DFT results

1. double perovskite La2O6PtZn: HISS calculated minimum direct band gap 4.276 eV, harmonic mean of the directional hole effective masses 1.854 m_0
2. BiCa2O6Sc [P21/c], (010) surface, 8.6 Å film: HSE calculated minimum direct band gap 2.714 eV
3. GeInS3 [C2/m]: HISS calculated minimum direct band gap 2.090 eV
4. La2YCu3O6 [C2/m]: GGA-PBEsol calculated minimum direct band gap 2.482 eV
5. RbNaCdO2, (001) film, about 7 Å thick (on the ordered crystal's own axes), with Cs for the outermost Rb: HLE17 calculated minimum direct band gap 2.209 eV
6. SrBiO2Cl [P21/m]: HSE calculated minimum direct band gap 5.105 eV [measured: SrBiO2Cl (Cmcm): band gap = 3.5 eV (powder)]
7. CsSe2TeTl [C2/m], (010) surface, 5.4 Å film: HSE calculated minimum direct band gap 2.080 eV
8. strontium selenite [P21/m]: WC calculated minimum direct band gap 3.899 eV